HSE06 run on monoclinic WLi2OF5 (Cm) finished: calculated bandgap = 0.00 eV
PBEsol run on tetragonal NiRh2Co (I-4m2), at the lattice parameters of CoRh2Pt finished: calculated bandgap = 0.00 eV
MS-PBEl run on Rb2WOCl5 (I4mm) finished: calculated bandgap = 0.00 eV
HSE06 run on tetragonal Co4Mn3Si (I4/mmm) finished: calculated bandgap = 0.00 eV
HSE06 run on tetragonal ZnPtIrTa (I-4m2) finished: calculated bandgap = 0.00 eV
DD-r2SCANH run on orthorhombic Ba2SiO4 (Fddd), at the lattice parameters of Sr2SiO4 finished: calculated bandgap = 7.60 eV
HSE06 run on SrPd2GeP (I4mm) finished: calculated bandgap = 0.00 eV
r2SCANh+SOC run on monoclinic ordered Sn0.5Ge0.5S0.25Se0.75 (Pm), +1% (001) biaxial strain finished: calculated bandgap = 1.33 eV
BEEF-vdW run on monoclinic ordered Hf0.5Ti0.5SeTe (Pm), at the lattice parameters of HfZrSe2Te2 finished: calculated bandgap = 0.00 eV
HSE06 run on cubic PtRhMnSc (F-43m) finished: calculated bandgap = 0.00 eV
HISS run on rhombohedral NbTaCN (R3m) finished: calculated bandgap = 0.00 eV
LDA run on Ti2V3S4Se6 (P3m1), on the lattice of Ti2Sn3S4Se6 finished: calculated bandgap = 0.00 eV
HSE06 run on NaAg2PoF (P4/mmm) finished: calculated bandgap = 0.00 eV
r2SCAN run on rhombohedral CuLiSc2O4 (R-3m), periodic 2/2 multilayer finished: calculated bandgap = 2.52 eV
rev-vdW-DF2 run on tetragonal ordered SrMo2Si0.5Ge1.5C (I4mm) finished: calculated bandgap = 0.00 eV
HSEsol run on tetragonal Al3Cu2Mg (P4/mmm) finished: calculated bandgap = 0.00 eV
r2SCAN+rVV10 run on Sc4HfCu (P4/mmm), on the lattice of Sc4HfAg finished: calculated bandgap = 0.00 eV
HSE06 run on orthorhombic ordered Zn0.25Cd0.5Hg0.25Se (Pmm2) finished: calculated bandgap = 1.16 eV
evGW@r2SCAN run on KNaBa2Br6 (R3), -1.5% biaxial strain in the (0001) plane finished: calculated bandgap = 7.69 eV
PBEsol run on rhombohedral ordered Mg0.5Zn0.5Se0.5Te0.5 (R3m), -1.6% (0001) biaxial strain finished: calculated bandgap = 1.49 eV
GFN1-xTB (tight binding) run on triclinic HgAg2Br2I2 (P1) finished: calculated bandgap = 3.13 eV
WC run on rock-salt CdO, +1.2% (001) biaxial strain finished: calculated bandgap = 0.00 eV; vs observed: unstrained CdO (Fm-3m): band gap 0.84 eV (100 K, thermoreflectance)
N12 run on tetragonal Ni2Ta2Y (I4/mmm) finished: calculated bandgap = 0.00 eV
LDA run on orthorhombic ZnRhMg (Amm2) finished: calculated bandgap = 0.00 eV
MS-PBEl run on tetragonal GaAgPdPt (P4mm) finished: calculated bandgap = 0.00 eV
AM05 run on SrCaS2 (R-3m), +3% biaxial strain in the (10-10) plane, other dimensions held finished: calculated bandgap = 2.43 eV
HSE06 run on tetragonal ordered Au3Ta0.5Nb0.5S4 (P-4m2) finished: calculated bandgap = 1.41 eV
LDA run on calcite CaCO3 (R-3c), at 16 GPa finished: calculated bandgap = 5.06 eV
r2SCAN run on trigonal ordered Mg0.25Cd0.75Se0.25Te0.75 (P3m1) finished: calculated bandgap = 1.04 eV
HSE06 run on Sc2InYN4 (Cmmm) finished: calculated bandgap = 1.84 eV
BLYP run on weberite-type La3TaO7 (Cmcm), -1% uniaxial strain along [010] finished: calculated bandgap = 3.49 eV; vs observed: unstrained La3TaO7 (orthorhombic weberite, Cmcm): band gap 4.6 eV
HSEsol run on tetragonal AlP (P42/mnm), +3% [001] uniaxial strain, lateral dimensions fixed finished: calculated bandgap = 2.13 eV; vs observed: unstrained AlP (F-43m): band gap 2.45 eV (300 K, indirect absorption edge)